{"formula": "GeO₄W", "sg": "#88", "xc": "DFT (r2SCAN)", "density [g/cm3]": 9.08, "E_compound − E_competing phases [meV per atom]": 354, "cohesive energy [eV atom⁻¹]": 5.52}
{"formula": "Br₃Li₆N", "sg": "#225", "xc": "hybrid DFT (HSE06)", "atomic volume [Å³/atom]": 17.9, "experiment": "volume = 17.59 Å³/atom (diffraction)"}